{"formula": "Sn3Ge2C", "sg": "I-4m2", "case": "ε_[001] = -2%, uniaxial", "xc": "PBEsol", "mean density of states in a window of roughly ±0.2 eV centred on E_F [states/eV per atom]": 0.161, "E_strained − E_unstrained [meV/atom]": 2.019, "uniaxial tensile stress (negative in compression) [GPa]": -1.322}
{"formula": "K2TiO3 (potassium metatitanate)", "sg": "Imm2", "xc": "PET-MAD-S 1.6 (machine-learned potential)", "min. optical phonon freq. at Γ (imag. as negative) [cm⁻¹]": 108.1, "directionally averaged lattice thermal conductivity κ_L at 300 K [W/mK]": 3.399, "average lattice thermal conductivity of the isotopically pure crystal at 300 K [W/mK]": 3.407}
{"formula": "Fe7ZnN2", "sg": "I4/mmm", "xc": "rev-vdW-DF2", "magnetic moment per atom [μB per atom]": 1.63}
{"formula": "Sb2Se2Te", "sg": "R-3m", "xc": "rVV10", "formation energy from the elements [eV per atom]": -0.18}
{"formula": "ZnHgMg2S4", "sg": "P3m1", "case": "pressurized to 1 GPa", "xc": "r2SCAN", "min. optical phonon freq. at Γ (imag. as negative) [cm⁻¹]": 27.06, "direction-averaged optical dielectric constant": 5.047, "directionally averaged long-wavelength refractive index": 2.247}
{"formula": "SnC2O4", "sg": "C2/c", "xc": "r2SCAN+rVV10", "average volume per atom [Å^3/atom]": 13.3}
{"formula": "InZnAgTe2Se", "sg": "P1", "xc": "HSE06", "calculated E_g [eV]": 0.98}
{"formula": "Mg3BN3 (magnesium boron nitride)", "sg": "P6_3/mmc", "case": "pressurized to 8 GPa", "xc": "r2SCAN", "average volume per atom [Å^3/atom]": 11.6, "experimental value": "Mg3BN3 (P63/mmc) at ambient pressure: volume 12.46 Å³/atom (diffraction)"}